{"compound": "ordered ZnS0.5Te0.5", "space_group": "P3m1", "system": "(0001) plane strained biaxially by -3%, remaining dimensions unchanged", "method": "HSE06@PBE", "calculated smallest direct gap [eV]": 1.080}
{"compound": "ordered Ta0.5Nb0.5C", "space_group": "P4/mmm", "method": "DFT-PBE", "lowest optical phonon at the zone centre (negative if imaginary) [cm⁻¹]": 176.3}
{"compound": "InGaAlN3", "space_group": "P3m1", "system": "-1.6% isotropic strain within the (0001) plane", "method": "HSE06@PBE", "calculated band gap [eV]": 1.91}
{"compound": "α-lithium oxide", "system": "at p = 2 GPa", "method": "DFT-PBEsol", "remark": "without LO-TO splitting", "highest zone-center phonon [cm-1]": 551, "experiment": "Li2O (antifluorite, Fm-3m) at ambient pressure: highest zone-centre phonon 520 cm⁻¹ (powder, Raman spectroscopy)"}
{"compound": "NiOsAl2", "space_group": "P4/mmm", "method": "DFT (LDA)", "remark": "doubtful: the cell and its end members may not have kept one structure", "energy of mixing from OsAl and NiAl in the Pm-3m structure [meV/atom]": -41.18}
{"compound": "TiSiO4 (titanium orthosilicate)", "space_group": "I-4m2", "system": "+2.4% strain along [110], no Poisson relaxation", "method": "PET-OMat-S (machine-learned potential)", "energy relative to the unstrained cell [meV/atom]": 5.639, "uniaxial stress, positive in tension [GPa]": 7.167}
{"compound": "PtO2 (platinum dioxide)", "space_group": "P4_2/mnm", "system": "cell parameters taken from SnO2", "method": "DFT-PBEsol", "density of states within about 0.2 eV of the Fermi level [states/eV per atom]": 0.686}
{"compound": "LiAg2Ge", "space_group": "Fm-3m", "method": "PET-OMAD-S (machine-learned potential)", "shear modulus (Hill average) [GPa]": 23.37, "Young's modulus (Hill average) [GPa]": 63.68, "elastic constant C11 [GPa]": 84.94, "elastic constant C12 [GPa]": 73.49, "elastic constant C44 [GPa]": 53.52, "Poisson's ratio (Hill average)": 0.363}
{"compound": "half-Heusler TiPdGe", "system": "at p = 10 GPa", "method": "DFT-PBEsol", "volume [Å³/atom]": 16.0, "experiment": "TiPdGe (P-62m) at ambient pressure: volume 15.52 Å³/atom (293 K, diffraction)"}
{"compound": "Al3P2As", "space_group": "P3m1", "method": "DFT (LDA)", "electron effective mass [m_e]": 0.32}
{"compound": "Y2AlN3", "space_group": "P-3m1", "method": "DFT-PBE", "calculated smallest direct gap [eV]": 1.464}
{"compound": "2H-tin disulfide", "system": "+0.5% isotropic strain within the (0001) plane", "method": "PBE+D3(BJ)", "shear modulus (Hill average) [GPa]": 22.93, "Young's modulus (Hill average) [GPa]": 56.45, "elastic constant C11 [GPa]": 122.1, "elastic constant C12 [GPa]": 31.48, "elastic constant C13 [GPa]": 13.97}
{"compound": "MgCd2S3", "space_group": "I-4m2", "method": "DFT-PBEsol", "hole mass (harmonic mean over directions) [m_e]": 0.413}
{"compound": "tetragonal tin monophosphide", "method": "DFT-PBE", "volume [Å³/atom]": 22.8}
{"compound": "Na2O", "space_group": "Fm-3m", "method": "DFT-PBEsol", "lattice constant a [Å]": 5.540, "density [g/cm³]": 2.422, "mean distance to the nearest neighbour [Å]": 2.399, "mean distance from O to its 8 nearest neighbours [Å]": 2.399, "experiment": "a = 5.56 Å (fcc, 298 K), density 2.36 g/cm³"}
{"compound": "W2RhAl5", "space_group": "P4/mmm", "method": "PET-OMat-S (machine-learned potential)", "bulk modulus [GPa]": 158}
{"compound": "anatase-type tin dioxide", "method": "PET-OMAD-S (machine-learned potential)", "remark": "without LO-TO splitting", "highest zone-center phonon [cm-1]": 719, "experiment": "SnO2 (rutile, P42/mnm): highest zone-centre phonon 782 cm⁻¹ (single crystal, B2g, Raman active)"}
{"compound": "GaB2P3", "space_group": "I-4m2", "method": "DFT-PBEsol", "lowest optical phonon at the zone centre (negative if imaginary) [cm⁻¹]": 132.2, "mean lattice thermal conductivity at 300 K [W/(m K)]": 80.41, "lattice thermal conductivity across the c axis at 300 K [W/(m K)]": 99.61, "mean lattice thermal conductivity at 300 K with a single isotope of each element [W/(m K)]": 86.08}
{"compound": "fluorite-type cobalt disilicide", "method": "DFT-PBEsol", "resistivity at 300 K [μΩ cm]": 9.1, "experiment": "resistivity 15 μΩ cm (fluorite, 298 K, approximate)"}
{"compound": "Mg2NiAgSb2", "space_group": "P-4m2", "method": "DFT-PBEsol", "transverse speed of sound in a polycrystal [km/s]": 2.476, "elastic Debye temperature [K]": 301.7}
{"compound": "LaCl3 (lanthanum chloride)", "space_group": "Fm-3m", "method": "HSEsol", "calculated band gap [eV]": 3.72, "experiment": "LaCl3 (P63/m): band gap 7.0 eV"}
{"compound": "NiAs-type PtSn", "space_group": "P63/mmc", "system": "at 2 GPa", "method": "DFT-PBEsol", "change in volume [%]": -1.303}
{"compound": "cristobalite-type boron arsenate", "method": "HSE06+D3(BJ)", "calculated smallest direct gap [eV]": 6.784}
{"compound": "face-centered cubic silver", "method": "DFT-r2SCAN", "resistivity at 300 K [μΩ cm]": 1.8, "experiment": "resistivity 1.59 μΩ cm (DC)"}
{"compound": "YAu2", "space_group": "I4/mmm", "system": "cell parameters taken from ScAu2", "method": "WC", "density of states within about 0.2 eV of the Fermi level [states/eV per atom]": 0.332, "mean Fermi velocity [10⁵ m/s]": 6.811}
{"compound": "PtCu", "space_group": "P6_3/mmc", "method": "vdW-DF2", "formation energy [eV/atom]": 0.21}
{"compound": "GaBAsSb", "space_group": "R3m", "system": "+2.4% isotropic strain within the (0001) plane", "method": "DFT-PBEsol", "strain normal to the (0001) plane [%]": -0.754}
{"compound": "ordered In0.25Ga0.5Al0.25As", "space_group": "I-42m", "method": "DFT-PBEsol", "density [g/cm³]": 5.016, "mean distance to the nearest neighbour [Å]": 2.478, "lattice constant a [Å]": 5.768, "lattice constant c [Å]": 11.56, "mean distance from the As site to its 4 nearest neighbours [Å]": 2.501}
{"compound": "RuIrPtCu", "space_group": "P3m1", "method": "PET-MAD-S 1.6 (machine-learned potential)", "remark": "without LO-TO splitting", "highest zone-center phonon [cm-1]": 259}
{"compound": "AlBN2", "space_group": "R3m", "method": "DFT-PBEsol", "bulk modulus [GPa]": 256}
{"compound": "NaTlSe2", "space_group": "R-3m", "method": "DFT-PBEsol", "shear modulus (Hill average) [GPa]": 17.62, "Young's modulus (Hill average) [GPa]": 45.67, "elastic constant C11 [GPa]": 66.03, "elastic constant C12 [GPa]": 35.27, "elastic constant C13 [GPa]": 21.79}
{"compound": "In2Ni", "space_group": "I4/mcm", "method": "DFT-r2SCAN", "volume [Å³/atom]": 18.5}